crystal, symmetry, case, method, remark, result, measured
hexagonal InN, -, "(11-20)-oriented surface, film 3.5 angstroms in thickness", LDA, -, calculated smallest valence-to-conduction band gap at the same k-point 1.479 eV, "bulk InN (P63mc): band gap 0.7 eV (300 K, direct)"
BiSbSeTe2, R3m, -, SCAN, -, calculated HOMO-LUMO gap 0.142 eV, -
MnP-type IrSi, -, "(001)-oriented surface, film 9.5 angstroms in thickness", GGA-PBE, -, density of states N(E) averaged over approximately EF ± 0.2 eV 0.534 states/eV per atom, -
TiMoN, I41md, "(110) surface, 4.4 Å film", GGA-PBEsol, -, density of states N(E) averaged over approximately EF ± 0.2 eV 1.015 states/eV per atom, -
orthorhombic HfGeO4, Cmmm, -, HSEsol, -, calculated max. energy gap near EF 3.061 eV; calculated HOMO-LUMO gap 3.061 eV, -
α-SnSe, Pnma, "sheet, 3 layers", rVV10, -, EA 3.82 eV, "SnSe (orthorhombic (GeS-type, Pnma)): electron affinity 4.03 eV ((100) face, photoemission plus optical absorption)"
TaMo, Cmmm, "(010) surface, 7.0 Å film", GGA-PBEsol, -, density of states N(E) averaged over approximately EF ± 0.2 eV 1.024 states/eV per atom, -
monoclinic Cd2SbPS6, Cm, "2D form, number of layers: 1", PBE+D3(BJ), -, calculated smallest valence-to-conduction band gap at the same k-point 1.605 eV, -
rhombohedral NaNbO3 (sodium niobium oxide), R3c, -, LDA, -, cell volume per atom 11.5 Å³/atom, "volume 11.93 Å³/atom (84 K, diffraction)"
trigonal CaBe2CS, P3m1, "(11-20)-oriented surface, film 3.4 angstroms in thickness", GGA-PBEsol, -, EA 1.73 eV, -
ferroelectric LiNbO3, -, "(11-20)-oriented surface, film 7.7 angstroms in thickness", GGA-PBE, doubtful: it includes the strain energy of another functional's geometry, surface formation energy 1.05 J/m2, -
1T-HfS2, -, "2D form, 3L", PBE+D3(BJ), -, CBM effective mass 0.44 m_0, -
orthorhombic ordered W0.5Mo0.5, Cmmm, "(010)-oriented surface, film 4.5 angstroms in thickness", EAM (force field), -, surface formation energy 2.37 J/m2, -
L12 PdAu3, Pm-3m, -, PET-OMAD-S (machine-learned potential), -, cell volume per atom 16.3 Å³/atom, -
tetragonal Ta8BC3, P422, -, r²SCAN, -, cell volume per atom 13.1 Å³/atom, -
intermetallic RhCo, -, "thin (100)-oriented layer, ~8 Å slab cut parallel to {0001} of the hexagonal parent structure, with Ni occupying the outermost Co sites", AM05, -, net magnetization 0.92 μ_B/atom, -
ZnTiO2Cl2, -, "Br substituting for Cl (next to 2 Ti) in a sheet, 1 in 8", GGA-PBE, doubtful, E_vac − E_VBM 7.44 eV, -
orthorhombic TiNbB2 (titanium niobium boride), Pmn21, "(100)-oriented surface, film 9.3 angstroms in thickness", PW91, -, work function φ 3.67 eV, -
trigonal LaCeO3 (lanthanum cerium oxide), P3m1, "neutral La vacancy (V_La), 30-atom simulation cell", GGA-PBEsol, -, total spin moment ms of the cell 3 Bohr magnetons; maximum site-projected spin moment 0.508 Bohr magnetons, -
theophrastite (H2NiO2), -, "neutral Ni vacancy (V_Ni), +0.75% biaxial (0001) strain, 45-atom supercell, elemental reference states", GGA-PBEsol, doubtful: it includes the strain energy of another functional's geometry, defect formation enthalpy ΔHf 0.56 eV, -
monoclinic InGaAl2N4 (indium gallium aluminum nitride), Pm, "neutral interstitial N (N_i), 32-atom simulation cell", GGA-PBE, -, total spin moment ms of the cell 1 Bohr magnetons; maximum site-projected spin moment 0.433 Bohr magnetons, -
monoclinic InPS4, C2, "Si at the P position (Si_P), biaxial ε∥ = +0.75% on (100), doping level 1/5", GGA-PBEsol, doubtful, total spin moment ms of the cell 0.474 Bohr magnetons; maximum site-projected spin moment 0.046 Bohr magnetons, -
cubic Rb2KFeF6 (rubidium potassium iron fluoride), Fm-3m, "Sr at the K position (Sr_K), 1 out of 4", GGA-PBEsol, -, unit cell dimension a 8.830 Å; average distance from the dopant site to its 6 nearest neighbors 2.373 Å; atomic volume change ΔΩ/Ω0 -0.754 %, -
Ge3C, P3m1, -, GGA-PBEsol, without LO-TO splitting, top zone-centre optical mode 614 cm⁻¹, -
rhombohedral ordered Si0.5Ge0.25Sn0.25, R3m, "(11-20)-oriented surface, 4.1 Å film with H-terminated surfaces", HSE, -, E_vac − E_VBM 5.42 eV, -
monoclinic Hf2Sn2Se3S5, Cm, "2D form, number of layers: 1", HSE03, doubtful, EA 6.09 eV, -
cubic intermetallic Co3Pd, Pm-3m, -, GGA-PBEsol, -, density of states N(E) averaged over approximately EF ± 0.4 eV 1.082 states/eV per atom; spin polarization ratio near the Fermi energy -69.37 %; polycrystalline shear modulus in the Voigt-Reuss-Hill approximation 107.8 GPa; modulus of elasticity (Hill average) 278.4 GPa; ω_max(Γ) of the simulation cell 243.1 cm⁻¹; maximum site-projected spin moment 1.723 Bohr magnetons, -
orthorhombic VWGe2Si2, Cmmm, "(010)-oriented surface, film 12.0 angstroms in thickness", GGA-PBE, -, work function φ 4.45 eV, -
hexagonal intermetallic CaZn2Pd3, P6/mmm, -, GGA-PBE, -, formation enthalpy -0.62 eV/atom, -
tetragonal ordered Hf0.4Ti0.6N, I4/mmm, "S at the N position (S_N) (next to 1 Hf and 5 Ti), 1 out of 25", r²SCAN, -, density of states N(E) averaged over approximately EF ± 0.4 eV 0.381 states/eV per atom, -
In, Im-3m, "(001) surface, 5.7 Å film", GGA-PBE, -, density of states N(E) averaged over approximately EF ± 0.2 eV 0.598 states/eV per atom, -
trigonal AgCuCl2 (silver copper chloride), P3m1, "(11-20)-oriented surface, film 7.9 angstroms in thickness", PBE+D3, -, E_vac − E_VBM 5.45 eV, -